AM05 run on L10 iron platinum [#123] finished: magnetic moment per atom = 1.6 Bohr magnetons per atom; vs observed: net moment 1.7 μB/atom
mBEEF run on Ti4RhAg [P4/mmm] finished: density of electronic states g(E) within roughly 0.2 eV on either side of the Fermi level = 0.542 states/eV per atom